DFT results

compound	space group	case	method	remark	result	measured
ordered Sn0.5Ge0.5O2	Pmn21	neutral germanium vacancy, supercell size: 24 atoms	DFT-PBE	-	net spin magnetization integrated over the cell 3.999 Bohr magnetons; max. atomic spin moment ms 0.441 Bohr magnetons	-
Al3NiPtTi	Amm2	-	DFT-PBEsol	-	unit-cell parameter a 3.685 angstrom; lattice parameter b 3.880 angstrom; c-axis length 11.70 angstrom	-
β-AlGaO3 (100)	-	thickness t = 17.7 Å	DFT-PBE	-	E_vac − E_CBM 3.83 eV	-
GeMnPd	P-62m	-	DFT (r2SCAN)	-	magnetic moment per atom 1.17 μB per atom	saturation moment per atom 1.167 μB (powder, 6 K, saturation magnetization)
CO2Si2	I-4m2	two-dimensional crystal, 2-layer-thick film	r2SCAN+rVV10	-	VBM depth below vacuum 7.43 eV	-
CaF2	-	(111) film, about 13 Å thick, with H for the outermost F	DFT-PBE	-	E_vac − E_CBM 1.40 eV	-
Si2Sn (101)	I41/amd	12.0 Å film with H-terminated surfaces	AM05	-	E_vac − E_CBM 3.62 eV	-
Lu2IrAgBi2	R3m	neutral Lu-on-Ir antisite, 24-atom cell	DFT-PBE	-	average DOS within approximately ±0.4 eV of the Fermi level 0.390 states/eV per atom	-
Cs2SnI6	Fm-3m	(111) surface, 13.9 Å film	DFT (LDA)	-	E_vac − E_CBM 5.56 eV	-
AsCrSe4	P2/m	two-dimensional crystal, 2-layer-thick film	DFT (LDA)	-	work function φ 5.85 eV	-
AuGe2SbTe5 (11-20)	P3m1	thickness t = 4.3 Å	DFT-PBEsol	-	VBM depth below vacuum 4.34 eV	-
Ge2Si	P3m1	neutral germanium vacancy (site 7 of 8), supercell size: 48 atoms	PBE0	doubtful: the moment doesn't fit the electron count, so bands are partly filled on this k-mesh	calculated E_gap (HOMO-LUMO) 0.000 eV; net spin magnetization integrated over the cell 1 Bohr magnetons; max. atomic spin moment ms 0.181 Bohr magnetons	-
Hf2O8SiSn	Pm	-	MACE-MPA-0+D3(BJ) (machine-learned potential)	doubtful: the cell and its end members may not have kept one structure	mixing energy relative to HfSnO4 and HfSiO4 in the Pmn21 structure 28.69 meV atom⁻¹	-
Pb2SnSe2Te	I4/mmm	(110) surface, 6.1 Å film	DFT-PBE	doubtful: it includes the strain energy of another functional's geometry	specific surface energy 0.12 J/m2	-
L10 CuNi	-	platinum replacing copper, 1/16 substitution	PET-OMat-S (machine-learned potential)	-	energy of substitution -0.45 eV	-
zinc-blende aluminum monophosphide	F-43m	-	PBE0	-	calculated VBM–CBM gap 3.04 eV	band gap 2.5 eV (sphalerite, 298 K)
In2NP (100)	Pmn21	thickness t = 3.8 Å	PET-OMat-S+D3(BJ) (machine-learned potential)	-	specific surface energy 0.81 J/m2	-
Al2NP (11-20)	P3m1	thickness t = 5.2 Å	hybrid DFT (HSE06)	-	VBM depth below vacuum 5.88 eV	-
ditantalum pentoxide (010)	Pmmn	thickness t = 19.5 Å	DFT-PBEsol	-	specific surface energy 0.75 J/m2	-
ordered Sn0.5Ge0.25Si0.25	R3m	gallium replacing tin (next to 1 Ge and 3 Si), 1/14 substitution	DFT (r2SCAN)	doubtful: it includes the strain energy of another functional's geometry	energy of substitution -0.06 eV	-
In2Ga2Se3S	-	sheet	PBEsol+D3	-	calculated VBM–CBM gap 1.65 eV	-
La6PbSn	P4/mmm	calcium replacing lanthanum (next to 8 La, 2 Pb and 2 Sn), dopant: Ca, 16.7%	DFT-PBE	-	unit-cell parameter a 5.067 angstrom; c-axis length 10.18 angstrom; ⟨dNN⟩ (dopant site, 12-fold coordination) 3.586 angstrom; relative change in volume per atom -0.009 %	-
Ga3NAs2	Imm2	(100) surface, 7.6 Å film	PBEsol+D3(BJ)	-	E_vac − E_CBM 4.08 eV	-
N6SnTi5	C2/m	neutral nitrogen vacancy (next to 2 Sn and 4 Ti), relative to the pure elements, supercell of 24 atoms	PET-OMat-S (machine-learned potential)	-	formation energy E_f 0.91 eV	-